{"formula": "fcc La", "sg": "Fm-3m", "xc": "PBE", "near-Fermi-level density of states (DOS, window half-width ≈ 0.4 eV) [states/eV per atom]": 1.631}
{"formula": "tetragonal AgPb", "sg": "P4/mmm", "case": "3/3 superlattice", "xc": "PBEsol", "near-Fermi-level density of states (DOS, window half-width ≈ 0.4 eV) [states/eV per atom]": 0.412, "Drude plasma energy ħω_p averaged over directions [eV]": 6.612, "ωp (basal plane) [eV]": 7.075, "c-axis Drude plasma frequency [eV]": 5.574, "directionally averaged resistivity–mean free path product [10⁻¹⁶ Ω m²]": 11.90, "resistivity–mean free path product in the basal plane [10⁻¹⁶ Ω m²]": 10.59}
{"formula": "TiFeSn", "sg": "F-43m", "xc": "PBE", "total magnetic moment per atom [μB/atom]": 0.51}
{"formula": "4H-zinc sulfide", "sg": "P63mc", "xc": "PBEsol", "electron effective mass m* [m0]": 0.17, "observed": "ZnS (hexagonal (C6v)): electron mass = 0.28 m_e (single crystal)"}
{"formula": "YScO3", "sg": "P63/mmc", "xc": "LDA", "theoretical bandgap [eV]": 3.08, "observed": "YScO3 (phase not stated): band gap = 5.8 eV (film, co-sputtered on Ge)"}
{"formula": "rhombohedral InAlO3", "sg": "R3c", "xc": "SevenNet-l3i5 (machine-learned potential)", "enthalpy of formation [eV per atom]": -2.23}
{"formula": "hexagonal ErSc", "sg": "P-6m2", "xc": "PET-OMat-S (machine-learned potential)", "mean atomic volume [Å³ per atom]": 27.7}
{"formula": "monoclinic Al3Ga3P4As2", "sg": "Cm", "case": "2/2 superlattice", "xc": "MS2", "electron effective mass m* [m0]": 0.35}
{"formula": "trigonal NbMoN2", "sg": "P-3m1", "xc": "PBEsol", "enthalpy of formation [eV per atom]": -1.12}
{"formula": "tin ditelluride (SnTe2)", "case": "2D slab, bilayer, one layer rotated by 180°, Te directly above Te", "xc": "PBE+D3", "E_vac − EF [eV]": 4.82}
{"formula": "2H-AgCoO2", "sg": "P63/mmc", "xc": "PBE+U", "theoretical bandgap [eV]": 1.54}
{"formula": "CoTe2", "sg": "P-3m1", "xc": "PBEsol", "near-Fermi-level density of states (DOS, window half-width ≈ 0.4 eV) [states/eV per atom]": 0.538}
{"formula": "lead selenide (PbSe)", "case": "2D slab, bilayer, 180° twist, Pb above a hollow site", "xc": "LDA", "remark": "doubtful", "electron affinity (EA) [eV]": 5.67}
{"formula": "MoSTe", "case": "2D slab, bilayer, 0° twist, Te atop Mo", "xc": "PET-OMat-S+D3(BJ) (machine-learned potential)", "adhesion energy between the two layers [J m-2]": 0.590}
{"formula": "In3PAs2", "sg": "Imm2", "xc": "LDA", "theoretical bandgap [eV]": 0.00, "observed": "In3PAs2 (alloy, F-43m): band gap = 0.7 eV (0 K, transmission edge and photoluminescence)"}
{"formula": "trigonal NbWS2Te2", "sg": "P3m1", "xc": "PBE", "remark": "doubtful", "near-Fermi-level density of states (DOS, window half-width ≈ 0.4 eV) [states/eV per atom]": 0.462}